Computed values

Q: What does r2SCAN give for NaHHf2O5 (Cm) (remark: doubtful: it includes the strain energy of another functional's geometry)?
A: The E_form is -2.87 eV per atom.

Q: What does PBEsol give for Ga2AlNAs2 (P3m1)?
A: The E_form is -0.21 eV per atom.

Q: What does r2SCAN give for LuS (P6_3/mmc)?
A: The E_form is -2.03 eV per atom.
Experimentally, LuS (Fm-3m) has a formation enthalpy of -416.6 kJ/mol (powder, 298 K, Knudsen effusion mass spectrometry with Gibbs-Duhem integration).

Task: estimate the PBE result for TiMo2B6 (R-3m).
Answer: E_form -0.58 eV per atom